First-principles data

Within r2SCAN+D3(BJ), a neutral Pt vacancy (VPt) in Zr3Pt4Sb4 in I-42m (33-atom supercell) is found to have a calculated widest gap near the Fermi level of 0.841 eV and a calculated gap between filled and empty levels of 0.841 eV.
Within HSE06, O-site N (NO) (site 8 of 8) in MgCd3Zn4O8 in Pm (1 in every 16 substituted) is found to have a calculated widest gap near the Fermi level of 1.598 eV, a calculated gap between filled and empty levels of 1.598 eV, a net spin moment of the cell of 1 μB and a largest spin moment on one atom of 0.650 μB.
In experiments on MgTa2O6 (P42/mnm), the optical gap is 4.28 eV (at an unstated temperature, from the absorption edge in transmission, on a single crystal). Mg-site Sn (SnMg) in MgTa2O6 in P42/mnm (1 in every 4 substituted) was studied in LDA, where its calculated widest gap near the Fermi level equals 1.343 eV and its calculated gap between filled and empty levels equals 0.496 eV.
Within HSE06, Ba-site Y (YBa) in Ba2SrS3 in P-3m1 (1 in every 18 substituted) is found to have a calculated widest gap near the Fermi level of 3.083 eV and a calculated gap between filled and empty levels of 0.000 eV.
Sn-site Ga (GaSn) in Li2SnGeS4 in Cm (1 in every 4 substituted) was studied in DD-RSH-CAM (remark: doubtful: a hybrid seldom loses a moment, so this one has probably kept a false state from its start), where its calculated widest gap near the Fermi level equals 1.226 eV, its calculated gap between filled and empty levels equals 0.000 eV, its net spin moment of the cell equals 0.000 μB and its largest spin moment on one atom equals 0.000 μB.
A neutral O vacancy (5-fold site) in Ca6GeO8 in Fm-3m (30-atom cell) was studied in HSE06, where its calculated widest gap near the Fermi level equals 3.057 eV and its calculated gap between filled and empty levels equals 3.057 eV.
ordered PbS0.8Te0.2 in Immm was studied in HSE06, where its calculated widest gap near the Fermi level equals 0.625 eV and its calculated gap between filled and empty levels equals 0.625 eV.
Ca substituting for Ba in BaHOI in Pnma (1 in 8) was studied in r2SCAN, where its calculated widest gap near the Fermi level equals 4.590 eV and its calculated gap between filled and empty levels equals 4.590 eV.
Experiment gives undoped AgGaTe2 (chalcopyrite, I-42d) a band gap of 1.32 eV (direct). Within HSE06, Ag-site Mo (MoAg) in chalcopyrite AgGaTe2 (1 in every 8 substituted) is found to have a calculated widest gap near the Fermi level of 0.748 eV and a calculated gap between filled and empty levels of 0.000 eV.
Within HSE06, a neutral Sb vacancy in Sr2LaSbO6 in P21/c (40-atom cell) is found to have a calculated widest gap near the Fermi level of 2.593 eV, a calculated gap between filled and empty levels of 0.061 eV, a net spin moment of the cell of 5 μB and a largest spin moment on one atom of 0.840 μB.
In experiments on undoped LuPO4 (I41/amd), the band gap is 8.3 eV. Within DD-RSH-CAM, a neutral interstitial Li atom (Li_{i}) in scheelite-type LuPO4 (24-atom supercell) is found to have a calculated widest gap near the Fermi level of 8.448 eV, a calculated gap between filled and empty levels of 0.936 eV, a net spin moment of the cell of 1 μB and a largest spin moment on one atom of 0.164 μB.
A sheet of Mo4S5Se2Te was studied in HISS, where its calculated widest gap near the Fermi level equals 2.078 eV and its calculated gap between filled and empty levels equals 2.078 eV.
In experiments on MgTiO3 (geikielite, R-3), the band gap is 3.7 eV. LiNbO3-type MgTiO3 was studied in evGW0@r2SCAN, where its calculated widest gap near the Fermi level equals 6.049 eV and its calculated gap between filled and empty levels equals 6.049 eV.
Within HSE06, a neutral Hg-on-Te antisite defect (HgTe) (next to 3 Cd and 1 Zn) in Cd4HgZnTe6 in R3 (24-atom supercell) is found to have a calculated widest gap near the Fermi level of 0.660 eV and a calculated gap between filled and empty levels of 0.660 eV.
Within RS-DDH, K2ZnSi2O6 in C2221 is found to have a calculated widest gap near the Fermi level of 7.850 eV and a calculated gap between filled and empty levels of 7.850 eV.
In the lab, undoped Sr3Ti2O7 (I4/mmm) shows an optical gap of 3.22 eV (taken as an indirect gap, at an unstated temperature, by photocurrent spectroscopy). Within HSE06, Ni substituting for Ti in Ruddlesden–Popper Sr3Ti2O7 in I4/mmm (1 in 4) (remark: doubtful) is found to have a calculated widest gap near the Fermi level of 1.631 eV.
Within B3LYP, Hg substituting for Ga in In3GaSe4 in Pmm2 (1 in 4) is found to have a calculated widest gap near the Fermi level of 0.726 eV and a calculated gap between filled and empty levels of 0.000 eV.
Sn-site Ga (GaSn) in CaPb2SnTe4 in P2/m (1 in every 4 substituted) was studied in PBEsol, where its calculated widest gap near the Fermi level equals 0.354 eV and its calculated gap between filled and empty levels equals 0.000 eV.
Ir-site Y (YIr) in arsenopyrite-type IrN2 (1 in every 12 substituted) was studied in RS-DDH, where its calculated widest gap near the Fermi level equals 0.337 eV and its calculated gap between filled and empty levels equals 0.337 eV.
Cd substituting for Ga (next to 1 In, 1 S and 2 Se) in a sheet of In3GaSe3S (1 in 4) was studied in r2SCAN, where its calculated widest gap near the Fermi level equals 1.227 eV and its calculated gap between filled and empty levels equals 0.375 eV.
As measured, Gd2O3 (C2/m) has an optical gap of 5.1 eV (roughly, at an unstated temperature, by electron energy-loss spectroscopy, on a thinned polycrystal). Within HSE06, Ca substituting for Gd (site 2 of 3) in monoclinic Gd2O3 in C2/m (1 in 12) is found to have a calculated widest gap near the Fermi level of 4.723 eV, a calculated gap between filled and empty levels of 0.162 eV, a net spin moment of the cell of 76 μB and a largest spin moment on one atom of 6.862 μB.
In2GaSe2S in P3m1 was studied in HISS, where its calculated widest gap near the Fermi level equals 1.268 eV and its calculated gap between filled and empty levels equals 1.268 eV.
In experiments on AgGaSe2 (I-42d), the band gap is 1.8 eV (powder, optical band gap). chalcopyrite AgGaSe2 in I-42d was studied in AM05, where its calculated widest gap near the Fermi level equals 0.339 eV and its calculated gap between filled and empty levels equals 0.339 eV.
Within HSE06, N-site P (PN) (site 6 of 6) in Sc2In3GaN6 in Cm (1 in every 24 substituted) is found to have a calculated widest gap near the Fermi level of 1.672 eV and a calculated gap between filled and empty levels of 1.672 eV.
LiH3NI in P21 was studied in r2SCAN+D3(BJ)-ATM, where its calculated widest gap near the Fermi level equals 4.761 eV and its calculated gap between filled and empty levels equals 4.761 eV.
Within DD-RSH-CAM, Na4CdAs2 in R-3m is found to have a calculated widest gap near the Fermi level of 1.462 eV and a calculated gap between filled and empty levels of 1.462 eV.
Within HSE06, a neutral Ca-on-Bi antisite defect (CaBi) in BaCaBiBr in R-3m (32-atom supercell) is found to have a calculated widest gap near the Fermi level of 0.635 eV, a calculated gap between filled and empty levels of 0.635 eV, a net spin moment of the cell of 1 μB and a largest spin moment on one atom of 0.199 μB.
Within r2SCAN, MgCd2HgSe4 in I-42m is found to have a calculated widest gap near the Fermi level of 1.123 eV and a calculated gap between filled and empty levels of 1.123 eV.
Within HISS, a neutral Li vacancy in a sheet of LiZnCl3 (40-atom cell) is found to have a calculated widest gap near the Fermi level of 6.250 eV, a net spin moment of the cell of 1 μB and a largest spin moment on one atom of 0.335 μB.
Cs3KAg2Sb2 in Pm was studied in r2SCAN, where its calculated widest gap near the Fermi level equals 1.372 eV and its calculated gap between filled and empty levels equals 1.372 eV.
Experimentally, undoped CuCNS (beta, hexagonal (rhombohedral), R3m) has a band gap of 3.6 eV (powder, UV-visible absorption). Within r2SCAN+rVV10, S-site Sn (SnS) in 3R beta-CuCNS in R3m (1 in every 8 substituted) is found to have a calculated widest gap near the Fermi level of 0.895 eV and a calculated gap between filled and empty levels of 0.000 eV.
When undoped BeSe (F-43m) is measured, the band gap is 4.2 eV. Within HISS, Se-site Sn (SnSe) in zinc-blende BeSe (1 in every 27 substituted) is found to have a calculated widest gap near the Fermi level of 1.105 eV, a calculated gap between filled and empty levels of 0.000 eV, a net spin moment of the cell of 2 μB and a largest spin moment on one atom of 0.368 μB.